Calculated properties

TiSiO4 in P2, -0.8% uniaxial strain along [010] | SevenNet-l3i5+D3(BJ) (machine-learned potential) | mean atomic volume: 15 A^3/atom
ordered Hf0.25Ti0.5Zr0.25O2 in Pmmm | SevenNet-l3i5 (machine-learned potential) | mean atomic volume: 12 A^3/atom
TiNbCN in R3m | GGA-PBE | mean atomic volume: 10 A^3/atom
Pd2RuNiGe2 in P-6m2, at 7.5 GPa | GGA-PBEsol | mean atomic volume: 13 A^3/atom
α-Ga2O3 in R-3c, +3% biaxial strain in the (0001) plane | GGA-PBEsol | mean atomic volume: 10 A^3/atom [experimental value: unstrained Ga2O3 (C2/m): volume 10.44 Å³/atom (273 K, diffraction)]
Sr2ZrNbO6 in P4/mmm, at 9 GPa | GGA-PBEsol | mean atomic volume: 13 A^3/atom
cubic CsGeCl3 in Pm-3m | PET-OMat-S (machine-learned potential) | mean atomic volume: 31 A^3/atom
ordered Hf0.5Ti0.5Si in Pmc21, -0.75% biaxial strain in the (001) plane | CHGNet 0.3.0 (machine-learned potential) | mean atomic volume: 16 A^3/atom
InGa3N2As2 in Pm, +1.5% biaxial strain in the (001) plane | GGA-PBEsol | mean atomic volume: 18 A^3/atom
ordered CuIn0.5Ga0.5O2 in P2/m | PET-MAD-S 1.6 (machine-learned potential) | mean atomic volume: 12 A^3/atom
LiCuH2 in P63/mmc | MACE-MPA-0 (machine-learned potential) | mean atomic volume: 8 A^3/atom
Y3NiAlS7 in P63 | PET-OMat-S (machine-learned potential) (remark: not the ground state) | mean atomic volume: 20 A^3/atom
B3PAs2 in Imm2 | GGA-PBEsol | mean atomic volume: 13 A^3/atom
SnGeO4 in Cmmm, +3% uniaxial strain along [001] | rigid-ion Morse (force field) | mean atomic volume: 11 A^3/atom
bcc Si in Im-3m | GGA-PBE | mean atomic volume: 15 A^3/atom [experimental value: Si (Fd-3m): volume 20.02 Å³/atom (298 K, diffraction)]
WTiO4 in Pnc2, -2.4% uniaxial strain along [100] | GGA-PBE | mean atomic volume: 11 A^3/atom
orthorhombic perovskite BaZrS3, +1.5% biaxial strain in the (010) plane | GGA-PBEsol | mean atomic volume: 25 A^3/atom
Y2Ti2O5Te2 in I4/mmm, at 4 GPa | MACE-MPA-0 (machine-learned potential) | mean atomic volume: 17 A^3/atom
Sn2SeTe3 in P3m1 | rVV10 | mean atomic volume: 32 A^3/atom
V3Ir5C2 in P4/mbm | GGA-PBE | mean atomic volume: 13 A^3/atom
beta-brass (CuZn) | GGA-PBE | mean atomic volume: 13 A^3/atom [experimental value: volume 12.77 Å³/atom (diffraction)]
CrAuO2 in R-3m, at 10 GPa | SevenNet-l3i5 (machine-learned potential) | mean atomic volume: 12 A^3/atom
SnSSe in C2/m | PET-MAD-S 1.6+D3(BJ) (machine-learned potential) | mean atomic volume: 25 A^3/atom
ZrMoS8 in P422 | DFT-LDA | mean atomic volume: 18 A^3/atom